DFT results

When Co3Cu2 (space group Immm) (-0.8% uniaxial strain along [100]) is calculated with MEAM (force field), the volume is 11.6 Å³/atom. We ran GGA-PBEsol on wurtzite MnO (space group P6₃mc, No. 186) (spins antiparallel between neighbouring (112̄0) planes) and found that its volume is 12.0 Å³/atom. In the lab, MnO (P63mc) shows a volume of 13.26 Å³/atom (diffraction). When tetragonal ordered Hf₀.₈Zr₀.₂N (space group I4/mmm, No. 139) is calculated with vdW-DF, the volume is 12.2 Å³/atom. We ran PET-OMAD-S (machine-learned potential) on tetragonal SnCdSe₂ (tin cadmium selenide) (space group P4/mmm, No. 123) (ε_[001] = -2.4%, uniaxial) and found that its volume is 23.8 Å³/atom. When HfTaMoC3 (space group P-3m1) (-1.5% uniaxial strain along [11-20]) is calculated with r²SCAN, the volume is 11.2 Å³/atom. When cubic Li₃OCl (space group Pm3̄m, No. 221) (biaxially strained by +1.5% in the (111) plane) is calculated with GGA-PBE, the volume is 12.3 Å³/atom. We ran GFN1-xTB (tight binding) on orthorhombic Ge₃C₂ (space group Imm2, No. 44) and found that its volume is 15.0 Å³/atom. We ran SevenNet-l3i5 (machine-learned potential) on tetragonal SrPbSn₂O₆ (strontium lead tin oxide) (space group P4/mmm, No. 123) and found that its volume is 14.0 Å³/atom. When trigonal Nb₂SSe₂Te (space group P3m1, No. 156) is calculated with vdW-DF-C09, the volume is 22.4 Å³/atom. When tetragonal Li₂NbSe₂ (lithium niobium selenide) (space group P4̄m2, No. 115) (ordered, space group P4̄m2, 67% unlike pairs) is calculated with rev-vdW-DF2, the volume is 21.1 Å³/atom. When Pb2SnHgTe4 (space group Imm2) is calculated with MACE-MPA-0 (machine-learned potential), the volume is 33.3 Å³/atom. We ran BLYP+D3 on rhombohedral GaIn₃Se₂S₂ (space group R3m, No. 160) (biaxially strained by +3% in the (0001) plane) and found that its volume is 29.1 Å³/atom. We ran PET-MAD-S 1.6 (machine-learned potential) on trigonal AlGaBN₃ (space group P3m1, No. 156) (at 12 GPa) and found that its volume is 8.8 Å³/atom. We ran GGA-PBE on orthorhombic CsBC₇ (space group Amm2, No. 38) and found that its volume is 14.9 Å³/atom. We ran RPBE on trigonal Bi₂O₃ (bismuth oxide) (space group P3̄m1, No. 164) and found that its volume is 16.2 Å³/atom. As measured, Bi2O3 (P-421c) has a volume of 16.91 Å³/atom (diffraction). When orthorhombic In₃NAs₂ (space group Imm2, No. 44) is calculated with GGA-PBEsol, the volume is 23.1 Å³/atom. We ran PBE+D3(BJ) on trigonal In₄Te₂SeS (space group P3m1, No. 156) and found that its volume is 31.4 Å³/atom. When K2PtCl6-type MoRb₂Cl₆ is calculated with GGA-PBEsol, the volume is 26.9 Å³/atom. We ran GGA-PBEsol on cubic TiFeLaSrO₆ (space group F4̄3m, No. 216) (ε_[111] = -1.5%, uniaxial) and found that its volume is 11.1 Å³/atom. When ZrTiSe4 (space group P2/c) is calculated with DFT-LDA, the volume is 22.6 Å³/atom. When ZrTiSe4 (P2/m) is measured, the volume is 23.13 Å³/atom (diffraction). We ran rigid-ion Morse (force field) on trigonal Ba₂SrTi₃O₉ (barium strontium titanium oxide) (space group P3m1, No. 156) (ε_[11̄00] = +1%, uniaxial) (remark: doubtful) and found that its volume is 12.6 Å³/atom. When rhombohedral ordered Ga₀.₈Al₀.₂P (space group R3m, No. 160) is calculated with GFN1-xTB (tight binding), the volume is 22.3 Å³/atom. When tetragonal PtPd₂NiSi₄ (platinum palladium nickel silicide) (space group P4mm, No. 99) (biaxially strained by -1.2% in the (001) plane) is calculated with GGA-PBEsol, the volume is 13.3 Å³/atom. We ran PET-OMat-S (machine-learned potential) on cubic Pb₂FeCoO₆ (lead iron cobalt oxide) (space group Fm3̄m, No. 225) and found that its volume is 11.7 Å³/atom.